Simulation summary

Calculations on orthorhombic Mn2CaO4 [Pbcm] with r2SCAN+U yield a distance to the next valence band of its spin of 0.00 eV.

Calculations on tetragonal SrBaSi [P4/nmm] with r2SCAN meta-GGA yield a bulk over shear modulus of 2.02, a longitudinal sound speed of 3.43 km/s, a transverse sound speed of 1.87 km/s, a mean sound speed of 2.09 km/s, a Debye temperature of 186 K and a minimum lattice thermal conductivity of 0.36 W/(m K).

With r2SCAN meta-GGA, we obtain for RbHgF2 [Pm] a mean Bader basin volume (Rb) of 26.2 Å³, a mean Bader basin volume (Hg) of 28.3 Å³ and a mean Bader basin volume (F) of 17.2 Å³.

Calculations on monoclinic NpLaRb2Te4 [P2/m] with r2SCAN+rVV10 yield a sizes of spin moments (with spin-orbit coupling, Np) of 3.71 μB.

Calculations on orthorhombic Pt3Fe [Pmmn] with r2SCAN meta-GGA yield a formation energy of -0.23 eV per atom. Experimentally, Pt3Fe (Pm-3m) has a formation enthalpy of -82.6 kJ/mol, or -0.214 eV per atom (give or take 0.024).

Calculations on La2AgAuZn4 [Amm2] with r2SCAN meta-GGA yield a unscreened plasma energy of free electrons of 3.80 eV, a least unscreened plasma energy over polarisations of 3.42 eV, a lowest plasmon of 12.24 eV, a plasmonic quality −ε1/ε2 at 633 nm of 0.20, a sunlight absorbed by an opaque piece of 37 % and a daylight through a 10 nm film of 24 %.

With r2SCAN meta-GGA, we obtain for tetragonal Ga2TlRbF8 [I-4] a nearest neighbours (Ga–F) of 1.78 Å, a nearest neighbours (Rb–F) of 2.81 Å and a nearest neighbours (Tl–F) of 2.81 Å.

With r2SCAN+rVV10, we obtain for monoclinic AcTl2SbTe4 [P2/m] a distance to the next valence band of 0.95 eV.